* Ti2FeIr2PdZn2 (space group P-4m2): HISS theoretical band gap 0.0 eV
* tetragonal magnesium fluoride: HSE12 theoretical band gap 10.0 eV; vs experiment: band gap = 12.4 eV (reflectance)
* Ba2OP2Sr2 (space group I4/mmm, tetragonal): HSE06 theoretical band gap 1.3 eV
* MoTaW (space group I4mm, tetragonal): HSE06 theoretical band gap 0.0 eV
* CsRhS2 (space group C2/m): TASK theoretical band gap 1.4 eV
* Al2EuGa2 (100) (space group I4/mmm, tetragonal), film 4.2 angstroms in thickness: r²SCAN theoretical band gap 0.0 eV
* Al3AuGa3La (space group P4mm, tetragonal): LDA theoretical band gap 0.0 eV
* Co2NbSb2Sc (110) (space group Pmn2_1, orthorhombic), film 11.3 angstroms in thickness: SOGGA (remark: doubtful: the gap is so narrow that the bands may be crossed or inverted) theoretical band gap 0.1 eV
* Sn3Y5 (101) (space group I4/mcm, tetragonal), film 13.5 angstroms in thickness: HSE06 theoretical band gap 0.0 eV
* S3SeSiSn2 (space group Cm, monoclinic): PBE0 theoretical band gap 2.1 eV
* ordered Ta0.6Nb0.4C (space group Immm, orthorhombic): HSE06 theoretical band gap 0.0 eV
* IrSi2Ti2 (010) (space group C2/m, monoclinic), film 3.9 angstroms in thickness: r²SCAN theoretical band gap 0.0 eV
* Ca2I6Pb (space group P-31m, trigonal): r²SCAN theoretical band gap 3.8 eV
* Ca3CuPd, (010)-oriented slab, ~8 Å thick, indexed on the ordered crystal's axes, outermost Ca replaced by Ba: HSE03 theoretical band gap 0.0 eV
* orthorhombic calcium titanate: DD-RSH-CAM theoretical band gap 4.9 eV; vs experiment: band gap = 3.49 eV
* AuNb2, (100)-oriented slab, ca. 8 Å thick, outermost niobium exchanged for tungsten: PBEsol theoretical band gap 0.0 eV
* CGeSi (110) (space group I4_1md, tetragonal), film 5.9 angstroms in thickness: r²SCAN theoretical band gap 0.0 eV
* Hf2Zr3Se7Te3 (space group Cm), sheet, 1 layer: LDA theoretical band gap 0.0 eV
* AuCoCuSn3 (10-10) (space group P-3m1, trigonal), film 3.5 angstroms in thickness: HSE06 theoretical band gap 0.0 eV
* yttrium disulfide (space group C2/m, monoclinic): HSE06 theoretical band gap 2.9 eV
* AlInN2 (space group Cmmm): HSE06 theoretical band gap 2.6 eV; vs experiment: Al0.5In0.5N (alloy, wurtzite, P63mc): optical gap = 2.56 eV (film, sputtered on sapphire, degenerate n-type 10^20-10^21 cm-3, Burstein-Moss shifted)
* FeRh4Si2 (space group R-3m): HSE06 theoretical band gap 0.0 eV
* GaHfSi2Ti (space group Cm, monoclinic): PBEsol theoretical band gap 0.0 eV
* rock-salt hafnium carbide: HSE06 theoretical band gap 0.0 eV
* Ni5Pd (space group P-3m1, trigonal): MVS theoretical band gap 0.0 eV
* CaMgYZn, (110)-oriented slab, ca. 10 Å thick, outermost calcium exchanged for scandium: HSE06 theoretical band gap 0.0 eV
* L21 Cu2GdIn: HSE06 theoretical band gap 0.0 eV
* CoCuNi (100) (space group P4/nmm, tetragonal), film 3.7 angstroms in thickness: HSE06 theoretical band gap 0.0 eV
* Mg2N3Ta (010) (space group C2/m, monoclinic), film 4.6 angstroms in thickness: PBEsol theoretical band gap 0.0 eV
* S2Sc3 (0001) (space group R-3c, rhombohedral), film 8.8 angstroms in thickness: HSE06 theoretical band gap 0.0 eV
* Hf3Zr2WSi6C12 (space group P31m): WC theoretical band gap 0.0 eV
* Co4InS8 (space group F-43m, cubic): HSE06 theoretical band gap 0.0 eV